K3SbSe4 (R3c): calculated and measured properties

Lattice constant a. Calculations give 11.45 Å with DFT (PBEsol), 11.76 Å with DFT (PBE) and 11.61 Å with DFT (r2SCAN). Measurements give 11.375 Å (diffraction).

Lattice constant c. Calculations give 13.62 Å with DFT (PBE), 13.45 Å with DFT (r2SCAN) and 13.32 Å with DFT (PBEsol). In the lab it is 13.596 Å (diffraction).

Volume. Calculations give 31.42 Å³/atom with r²SCAN+rVV10, 34.15 Å³/atom with PET-OMat-S (machine-learned potential), 31.51 Å³/atom with DFT (PBEsol), 31.67 Å³/atom with HSEsol, 34.11 Å³/atom with DFT (PBE) and 32.71 Å³/atom with DFT (r2SCAN). Measurements give 31.74 Å³/atom (diffraction).